SnSi5Ge6 (space group Cm) by WC -> computed maximum gap around the Fermi energy 0.368 eV, computed highest occupied to lowest unoccupied eigenvalue gap 0.368 eV
KH2N (space group P21/m), neutral N_i, 32-atom supercell by GGA-PBEsol -> computed maximum gap around the Fermi energy 1.039 eV, computed highest occupied to lowest unoccupied eigenvalue gap 1.039 eV
ordered Sn0.25Si0.75O2 (space group C2), neutral Si_i, 24-atom supercell by PBE0@PBE -> computed maximum gap around the Fermi energy 3.598 eV, computed highest occupied to lowest unoccupied eigenvalue gap 3.598 eV
ordered Cd0.25Zn0.75Se0.75Te0.25 (space group Cm), Sb_Zn (site 1 of 3), 16.7% Sb-doped by GGA-PBE -> computed maximum gap around the Fermi energy 0.446 eV, computed highest occupied to lowest unoccupied eigenvalue gap 0.000 eV
Cd4Hg2S3Se3 (space group P3m1), neutral Se_S (next to 1 Cd and 3 Hg), 36-atom supercell by HSE06@PBE -> computed maximum gap around the Fermi energy 0.866 eV, computed highest occupied to lowest unoccupied eigenvalue gap 0.866 eV
HfWO5 (space group Pmc21), P_O (site 1 of 5), 10% P-doped by HSE06@PBE -> computed maximum gap around the Fermi energy 1.954 eV, computed highest occupied to lowest unoccupied eigenvalue gap 1.954 eV, net spin magnetisation per cell 1 μ_B, highest spin magnetic moment among all atomic sites 0.316 μ_B
scandium tantalate (ScTaO4) (space group C2/c) by PBE0 -> computed maximum gap around the Fermi energy 6.161 eV, computed highest occupied to lowest unoccupied eigenvalue gap 6.161 eV
BiSbSeTe2, 2D form by HSE -> computed maximum gap around the Fermi energy 1.208 eV, computed highest occupied to lowest unoccupied eigenvalue gap 1.208 eV
α-quartz SiO2 (space group P3221) by DFT-LDA -> computed maximum gap around the Fermi energy 5.598 eV, computed highest occupied to lowest unoccupied eigenvalue gap 5.598 eV [experiment: band gap 9.0 eV (quartz, approximate)]
Si2GeSn (space group R3m), Ga substituting for Sn, 1 in 7 by r²SCAN -> computed maximum gap around the Fermi energy 0.223 eV, computed highest occupied to lowest unoccupied eigenvalue gap 0.000 eV
ordered Ga0.5Al1.5O3 (space group R3), In_Ga, 1 of 4 replaced by DFT-LDA -> computed maximum gap around the Fermi energy 4.402 eV, computed highest occupied to lowest unoccupied eigenvalue gap 4.402 eV [experiment: Ga0.5Al1.5O3 (alloy, R-3c): band gap 7.88 eV (film, XPS energy-loss onset)]
ordered AlAs0.5Sb0.5 (space group R3m), neutral Sb_Al (next to 3 As and 1 Sb), 28-atom supercell by GGA-PBEsol -> computed maximum gap around the Fermi energy 0.602 eV, computed highest occupied to lowest unoccupied eigenvalue gap 0.602 eV